Computed values

formula	symmetry	case	functional	remark	result	expt.
NbWRuNi5	Pmm2	-	MACE-MPA-0 (machine-learned potential)	without LO-TO splitting	top zone-centre optical mode 236 1/cm	-
Sc3Ga2Al2N7	R3m	-1.2% uniaxial strain along [11-20]	DFT-r2SCAN	-	directionally averaged hole effective mass (harmonic mean) 0.623 m0; elastic strain energy 1.789 meV per atom; uniaxial stress σ (positive in tension) -4.864 GPa	-
BaHOBr	P63mc	-	MGGAC	-	electron band mass 0.42 m0	-
Zr2Cr2AlC3	P63/mmc	-	MACE-MPA-0 (machine-learned potential)	-	atomic volume 12.2 Å³ per atom	-
PbZn3SSe3	Pmm2	+1.5% uniaxial strain along [010], other dimensions held	DFT-r2SCAN	-	electron band mass 0.28 m0	-
Ti3V3MoCo	R-3	-	DFT-r2SCAN	-	atomic volume 14.3 Å³ per atom	-
Ca2RuAg3O6	C2/m	-	DFT-r2SCAN	-	cell length a 5.756 Å; cell length b 10.02 Å; unit cell dimension c 6.541 Å; density 5.548 g/cc; nearest-neighbor distance averaged over all atoms 2.052 Å; lattice angle β of the conventional cell 107.6 degrees	-
Au3In3S3Te2Se	Cm	-	DFT (LDA)	doubtful: it includes the strain energy of another functional's geometry	enthalpy of formation -0.20 eV atom⁻¹	-
NbNi3	Pmmn	-	SG4	-	atomic volume 11.9 Å³ per atom	volume 12.32 Å³/atom (diffraction)
NaLiWO4	I-4	-	PET-OMat-S (machine-learned potential)	-	bulk modulus B 28 GPa	-
PdCu4Ga	F-43m	-	DFT-PBEsol	-	density of states within about 0.2 eV of the Fermi energy 0.345 states/eV per atom	-
NbWCo10	P312	at 4.5 GPa	DFT-r2SCAN	-	volume strain ε_V -1.917 %	-
TaPd	P4/mmm	-	DFT-PBEsol	-	atomic volume 15.8 Å³ per atom	-
MgTl2CdF6	P4/mmm	-	GAM	without LO-TO splitting	top zone-centre optical mode 487 1/cm	-
Ba2ZrSnO6	P4/mmm	-	DFT-PBEsol	-	atomic volume 14.3 Å³ per atom	-
AuNdO2	R-3m	-	DFT-PBEsol	-	enthalpy of formation -1.76 eV atom⁻¹	-
PrRhNiSnSb	P4/nmm	-	PBEsol+SOC	-	max. atomic spin moment m_s 1.931 Bohr magnetons; magnitude of the largest atomic orbital magnetic moment 1.842 Bohr magnetons	-
Ba2FeTaO6 (barium iron tantalate)	P4/mmm	P4/mmm order with 67% unlike pairs	DFT-r2SCAN	not the ground state	max. atomic spin moment m_s 4.135 Bohr magnetons; ΔE relative to the P4/mmm ordered structure (33% unlike pairs) -9.314 meV per atom	-
SrAg2SnS4	I222	-2.4% uniaxial strain along [010]	DFT-HSE06	-	computed VBM–CBM gap 1.16 eV	-
Al5P2As3	I-4m2	at 4 GPa	DFT-HSE06	-	computed VBM–CBM gap 2.06 eV	-
TaTi2W3Al2	C2	-	AM05	-	density of states within about 0.2 eV of the Fermi energy 1.114 states/eV per atom	-
Cd3ZnSTe3	R3m	-	PET-OMat-S (machine-learned potential)	-	bulk modulus B 40 GPa	-
LaHBrI	P-3m1	-	DFT-r2SCAN	-	computed smallest direct gap 3.677 eV	-
BaCaTa2O6	P4/mmm	-	MACE-MPA-0 (machine-learned potential)	-	Voigt–Reuss–Hill shear modulus 59.97 GPa; Young's modulus (Voigt–Reuss–Hill average) 161.4 GPa; elastic stiffness c11 330.3 GPa; elastic stiffness c12 103.7 GPa; elastic stiffness c13 92.68 GPa; elastic stiffness c33 333.4 GPa	-
Ru2NiAl3	P4/mmm	on the lattice of Fe2NiAl3	DFT (LDA)	-	density of states within about 0.2 eV of the Fermi energy 0.514 states/eV per atom	-
scheelite-type yttrium orthovanadate	-	-1.5% uniaxial strain along [001]	DFT-HSE06	-	average strain perpendicular to the loading direction 0.413 %	-
CoPtZnO4	Imma	-	DFT-PBEsol	doubtful	spin polarization ratio near the Fermi energy -54.11 %	-
LiSc2NbO6	P2_1/c	-	DFT-HSE06	-	computed VBM–CBM gap 5.04 eV	-
Mg4PdHg2	R-3m	-	DFT-HSE06	-	atomic volume 20.6 Å³ per atom	-
tetragonal cesium superoxide	I4/mmm	+2.4% biaxial strain in the (001) plane	DFT-PBEsol	doubtful: the average over energy may be far from the value at the Fermi level itself, and can even change the other way	density of states within about 0.2 eV of the Fermi energy 2.216 states/eV per atom	-
Pb2SbTe2Se	Pm	-	r2SCAN+rVV10	-	computed VBM–CBM gap 0.00 eV	-
SrFe2Se4	I4/m	+0.8% biaxial strain in the (001) plane	v2-sregTM	-	density of states within about 0.2 eV of the Fermi energy 0.789 states/eV per atom; spin polarization ratio near the Fermi energy 26.78 %; max. atomic spin moment m_s 1.854 Bohr magnetons	-